Simulation summary

CdSn2Br6 (space group C2/m)
functional: r²SCAN+rVV10
volume: 30.1 A^3/atom

ScBr2I (space group C2/m), at 2 GPa
functional: r²SCAN+D3(BJ)
volume: 30.0 A^3/atom

Sb2Se2Te (space group Cm)
functional: vdW-DF3-opt1
volume: 28.3 A^3/atom
observed: Sb2Se2Te (R3m): volume 28.79 Å³/atom (diffraction)

W2NiAl3 (space group R-3m), -1.5% uniaxial strain along [0001]
functional: GGA-PBEsol
volume: 13.4 A^3/atom

Ta3ZrW2 (space group P4/mmm), +3% uniaxial strain along [001]
functional: PET-OMAD-S (machine-learned potential)
volume: 17.8 A^3/atom

Al4P3As (space group R3m), -1% biaxial strain in the (0001) plane
functional: r²SCAN
volume: 20.7 A^3/atom

ordered In0.8Ga0.2As0.6Sb0.4 (space group R3m)
functional: r²SCAN
volume: 30.0 A^3/atom

In2Ga4AlP7 (space group Imm2), uniaxially strained by -1% along [100]
functional: GGA-PBEsol
volume: 21.5 A^3/atom

ordered Hf0.5Zr0.5H2 (space group P4/mmm)
functional: LDA
volume: 8.5 A^3/atom

TiPdGe (space group P-62m), uniaxially strained by +0.5% along [11-20]
functional: GGA-PBEsol
volume: 15.3 A^3/atom
observed: unstrained TiPdGe (P-62m): volume 15.52 Å³/atom (293 K, diffraction)

Mn2FeSn (space group F-43m)
functional: HSE03
volume: 17.0 A^3/atom

TiNiCuAl (space group F-43m)
functional: SCAN+rVV10
volume: 12.7 A^3/atom

Mg3Er (space group Fm-3m)
functional: GGA-PBEsol
volume: 24.3 A^3/atom

HfNb2N (space group P4/nmm)
functional: LDA
volume: 14.4 A^3/atom

In2Al5Sb7 (space group R3m)
functional: MACE-MPA-0 (machine-learned potential)
volume: 31.6 A^3/atom

ZrS3 (space group P21/m)
functional: rVV10
volume: 21.4 A^3/atom

rutile GeO2, uniaxially strained by +1% along [001]
functional: r²SCAN
volume: 9.4 A^3/atom
observed: unstrained GeO2 (P42/mnm): volume 9.26 Å³/atom (diffraction)

ordered Hf0.25Zr0.25Ti0.5Si (space group Pm)
functional: HISS+SOC
volume: 15.7 A^3/atom

In4BiSb3 (space group I4mm)
functional: r²SCAN-L
volume: 30.3 A^3/atom

In3Ga3SSe5 (space group Cm), +1.5% biaxial strain parallel to (001)
functional: HSE06+D3(BJ)
volume: 26.1 A^3/atom

ordered Mg0.4Cd0.2Zn0.4O (space group R-3m), uniaxially strained by +0.75% along [1-100]
functional: BEEF-vdW
volume: 10.8 A^3/atom

RbK2LaBr6 (space group R3)
functional: r²SCAN
volume: 41.8 A^3/atom

Zr6Ti4MgAg (space group I4/mmm)
functional: HISS
volume: 20.7 A^3/atom

Ag4O3 (space group I41/amd)
functional: HSE
volume: 16.4 A^3/atom